First-principles data

Experiment gives MgAl2S4 (Pnma) a band gap of 4.14 eV (single crystal, 300 K, optical energy gap).
Q: What does GW (G0W0 from r2SCAN) give for olivine-type magnesium thioaluminate?
A: The calculated VBM–CBM gap is 4.83 eV.

Q: What does r2SCAN+rVV10 give for Hf5N4Se4 in P2/m?
A: The V/N is 17.1 Å^3/atom.

Q: What does phonons alone in PBEsol, at 300 K give for PtIrMg$_2$ in Fm$\bar{3}$m?
A: The electron MFP at 300 K is 33.8 nm.

Experimentally, BiBr3 (C2/m) has a volume of 36.37 Å³/atom (diffraction).
Q: What does HSE06+D3 give for bismuth bromide (BiBr$_3$) in C2/m?
A: The V/N is 34.2 Å^3/atom.

Task: estimate the hybrid DFT (HSE06) result for K2ZrF6 in P-62m.
Answer: calculated VBM–CBM gap 8.92 eV

Task: estimate the r2SCAN+D4 result for Sc$_3$AsO$_6$ in I2$_1$3.
Answer: E$_f$ -3.16 eV/atom

Task: estimate the DFT (r2SCAN) result for NaAu(IO3)4 in P1.
Answer: clamped-ion permittivity ε$_∞$ computed with the r2SCAN functional 4.10

Q: What does DFT (r2SCAN) give for SrMgHF3 in Cmc21?
A: The net magnetization is 0.00 Bohr magnetons per atom.